First-principles data

Formula  Symmetry  Case  Method  Result  expt.
BaPd$_2$Sn$_2$  C2/m  uniaxial strain ε = +1.6% along [100]  r²SCAN  lattice parameter a 11.79 Å; b-axis length 4.722 Å; cell length c 4.921 Å; calculated density 7.650 g/cm³; average nearest-neighbor distance 2.819 Å; distance from palladium to the closest atom in its first coordination shell 2.676 Å  -
monoclinic hafnium oxide  -  uniaxial strain ε = +3% along [001]  r²SCAN  lattice parameter a 5.085 Å; b-axis length 5.097 Å; cell length c 5.428 Å; calculated density 10.08 g/cm³; average nearest-neighbor distance 2.059 Å; distance from oxygen to the closest atom in its first coordination shell 2.025 Å  HfO2 (P21/c): a = 5.116, b = 5.172, c = 5.295 Å (on the paper's own axes); unstrained HfO2 (monoclinic, P21/c): density 10.3 g/cm³ (powder)
pyrite-type silicon diarsenide  -  -  r²SCAN  lattice parameter a 6.057 Å; calculated density 5.318 g/cm³; average nearest-neighbor distance 2.447 Å  a = 6.023 Å (diffraction); SiAs2 (Pbam): density 4.3 g/cm³
rhombohedral Sn4SSeTe2  R-3m, #166  at 6 GPa  r²SCAN  lattice parameter a 4.219 Å; cell length c 40.74 Å; calculated density 6.672 g/cm³; average nearest-neighbor distance 2.927 Å; distance from sulfur to the closest atom in its first coordination shell 2.843 Å; longest S–neighbour distance in the first coordination sphere 2.843 Å  -
α-cristobalite SiO2  P41212  -1% biaxial strain in the (110) plane  HSE  lattice parameter a 5.039 Å; cell length c 7.012 Å; calculated density 2.242 g/cm³; average nearest-neighbor distance 1.609 Å; distance from silicon to the closest atom in its first coordination shell 1.609 Å; longest Si–neighbour distance in the first coordination sphere 1.609 Å  unstrained SiO2 (low cristobalite, P41212): density 2.3 g/cm³ (296 K); unstrained SiO2 (low-cristobalite, P41212): a = 4.973, c = 6.95 Å (X-ray diffraction)
MgAs2  I4122  -  r²SCAN  lattice parameter a 7.937 Å; cell length c 4.598 Å; calculated density 3.994 g/cm³; average nearest-neighbor distance 2.529 Å; average distance between Mg and its 4 nearest neighbours 2.666 Å  -
MgCd$_2$Zn$_4$O$_7$  Cm  +0.5% biaxial strain parallel to (001)  HSE  lattice parameter a 10.38 Å; b-axis length 3.103 Å; cell length c 9.374 Å; calculated density 6.885 g/cm³; average nearest-neighbor distance 2.124 Å; distance from oxygen to the closest atom in its first coordination shell 2.075 Å  -
Cu$_2$GeSSe$_2$  Cmc2$_1$  -  r²SCAN  lattice parameter a 11.58 Å; b-axis length 6.660 Å; cell length c 6.349 Å; calculated density 5.287 g/cm³; average nearest-neighbor distance 2.300 Å  -
cesium hexachloroniobate(V)  R$\bar{3}$  P = 6 GPa  HSE  lattice parameter a 8.909 Å; cell length c 8.349 Å; calculated density 3.807 g/cm³; average nearest-neighbor distance 2.463 Å; distance from niobium to the closest atom in its first coordination shell 2.330 Å; longest Nb–neighbour distance in the first coordination sphere 2.330 Å  -
Sc2SbBi  P63/mmc  +1.5% biaxial strain in the (0001) plane  r²SCAN  lattice parameter a 4.273 Å; cell length c 13.65 Å; calculated density 6.476 g/cm³; average nearest-neighbor distance 2.978 Å; distance from antimony to the closest atom in its first coordination shell 2.956 Å; longest Sb–neighbour distance in the first coordination sphere 2.956 Å  -
V2IrC  R3m  -0.5% uniaxial strain along [11-20]  r²SCAN  lattice parameter a 2.834 Å; cell length c 19.65 Å; calculated density 11.20 g/cm³; average nearest-neighbor distance 2.158 Å; distance from iridium to the closest atom in its first coordination shell 2.662 Å; longest Ir–neighbour distance in the first coordination sphere 2.834 Å  -
Sc$_4$MoAl$_3$  I4/mmm  -  r²SCAN  lattice parameter a 4.769 Å; cell length c 13.43 Å; calculated density 3.880 g/cm³; average nearest-neighbor distance 2.886 Å  -
tetragonal yttrium dicarbide  -  uniaxial strain ε = -1% along [110]  r²SCAN  lattice parameter a 3.662 Å; cell length c 6.186 Å; calculated density 4.520 g/cm³; average nearest-neighbor distance 1.678 Å; distance from yttrium to the closest atom in its first coordination shell 2.447 Å; longest Y–neighbour distance in the first coordination sphere 2.684 Å  unstrained YC2 (CaC2 type, I4/mmm): a = 3.664, c = 6.169 Å (297 K, neutron diffraction); unstrained YC2 (I4/mmm): density 4.58 g/cm³ (X-ray density)
GaAl$_3$N$_3$As  Cm  P = 2 GPa  r²SCAN  lattice parameter a 12.26 Å; b-axis length 3.315 Å; cell length c 5.784 Å; calculated density 4.232 g/cm³; average nearest-neighbor distance 1.965 Å; distance from nitrogen to the closest atom in its first coordination shell 1.886 Å  -
MgHfIrAl  F-43m  -  HSE  lattice parameter a 6.369 Å; calculated density 10.85 g/cm³; average nearest-neighbor distance 2.758 Å  -
SiGe  P3m1  P = 6 GPa  HSE  lattice parameter a 3.839 Å; cell length c 15.74 Å; calculated density 4.161 g/cm³; average nearest-neighbor distance 2.353 Å; distance from germanium to the closest atom in its first coordination shell 2.352 Å; longest Ge–neighbour distance in the first coordination sphere 2.368 Å  -